First-principles data

At the PET-OMAD-S (machine-learned potential) level, Mo2Zn2C (#194) (remark: without LO-TO splitting) shows a highest phonon wavenumber at q = 0 (without LO–TO splitting) of 679 cm-1.
According to SevenNet-0 (machine-learned potential), Hf4CAs (I41md) (remark: without LO-TO splitting) has a highest phonon wavenumber at q = 0 (without LO–TO splitting) of 581 cm-1.
According to PBEsol, 6H-SiC (P63mc) (started as P63mc) (remark: without LO-TO splitting) has a highest phonon wavenumber at q = 0 (without LO–TO splitting) of 933 cm-1. In the lab, SiC (3-layer polytype, F-43m) shows a highest zone-centre phonon of 795 cm⁻¹ (Raman).
At the r2SCAN level, TiV5 (#65) (remark: without LO-TO splitting) shows a highest phonon wavenumber at q = 0 (without LO–TO splitting) of 271 cm-1.
According to rVV10, CO2 (P42/mnm) (at 4 GPa) (remark: without LO-TO splitting) has a highest phonon wavenumber at q = 0 (without LO–TO splitting) of 2284 cm-1. Experimentally, CO2 (alpha-CO2 (cubic), Pa-3) has a highest zone-centre phonon of 2344 cm⁻¹ (film, 65 K, infrared transmission spectroscopy).
According to PBEsol, TiAg5 (#65) (remark: without LO-TO splitting) has a highest phonon wavenumber at q = 0 (without LO–TO splitting) of 206 cm-1.
According to PET-OMat-S (machine-learned potential), CaZn5Se6 (#12) (remark: without LO-TO splitting) has a highest phonon wavenumber at q = 0 (without LO–TO splitting) of 216 cm-1.
At the HSE06 level, PtAl4Ga (#123) (remark: without LO-TO splitting) shows a highest phonon wavenumber at q = 0 (without LO–TO splitting) of 336 cm-1.